tetragonal Rb₂HgGeSe₄ in I4̄2m, #121, biaxial ε_∥ = -1.5%, (100) plane
functional: DFT (r2SCAN)
volume: 29.5 Å³ per atom

tetragonal Zr₈Pt₂AgAu in I4/mmm, #139
functional: hybrid DFT (HSE06)
volume: 20.6 Å³ per atom

trigonal CoNiCuSn₂ in P3m1, #156
functional: HISS
volume: 15.2 Å³ per atom

triclinic Sn₃PtS₄Se₂Te₂ in P1, #1
functional: r2SCAN+D3(BJ)
volume: 25.0 Å³ per atom

MgWS4 in P2/c, -1.5% biaxial strain in the (100) plane
functional: hybrid DFT (HSE06)
volume: 20.1 Å³ per atom

alpha-Sn in Fd-3m
functional: optB88-vdW
volume: 37.5 Å³ per atom
expt.: volume = 34.19 Å³/atom (diffraction)

rhombohedral Rb₂HfCl₆ in R3̄, #148
functional: DFT (PBEsol)
volume: 28.6 Å³ per atom

tetragonal Zr₄Ru in I4/m, #87
functional: DFT (PBEsol)
volume: 19.9 Å³ per atom

monoclinic Ag₂HgSiS₃Se in Cm, #8
functional: SevenNet-0 (machine-learned potential)
volume: 24.0 Å³ per atom

tetragonal Mg₅PdZn in P4/mmm, #123
functional: PET-OMat-S (machine-learned potential)
volume: 20.4 Å³ per atom

In2GaAlTe4 in C2
functional: DFT-LDA
volume: 30.8 Å³ per atom

TaMo7 in P4/mmm
functional: PET-OMat-S (machine-learned potential)
volume: 16.1 Å³ per atom

trigonal TiTaGaC in P3̄m1, #164
functional: DFT (r2SCAN)
volume: 13.9 Å³ per atom

orthorhombic NbPd₂ in Immm, #71
functional: DFT (PBEsol)
volume: 15.2 Å³ per atom

tetragonal YGe₂NbO₈ in I4̄, #82
functional: DFT (r2SCAN)
volume: 10.6 Å³ per atom

tetragonal TiIr₂Zn in P4/mmm, #123
functional: DFT (r2SCAN)
volume: 14.1 Å³ per atom

monoclinic NaAuPbTe₂ in P2/c, #13
functional: PET-MAD-S 1.6 (machine-learned potential)
volume: 32.4 Å³ per atom

LuGeTe3 in P-31m
functional: HSE06+D3(BJ)
volume: 30.5 Å³ per atom

tetragonal BaNi₂Ge₂O₇ in I4/mmm, #139
functional: r2SCAN+rVV10
remark: not the ground state
volume: 10.6 Å³ per atom

hexagonal HfZr₂MoN₄ in P6̄m2, #187
functional: PET-MAD-S 1.6 (machine-learned potential)
volume: 11.3 Å³ per atom

tetragonal RbHS in I4mm, #107
functional: DFT-LDA
volume: 25.6 Å³ per atom

rhombohedral LaHBrI in R3m, #160, under 2 GPa pressure
functional: DFT-LDA
volume: 24.3 Å³ per atom

tetragonal Nb₆Mn₄CoPd in I4/mmm, #139
functional: DFT (r2SCAN)
volume: 15.5 Å³ per atom

rhombohedral MoPd₄ in R3̄m, #166, biaxial ε_∥ = +0.75%, (0001) plane
functional: DFT (PBEsol)
volume: 14.8 Å³ per atom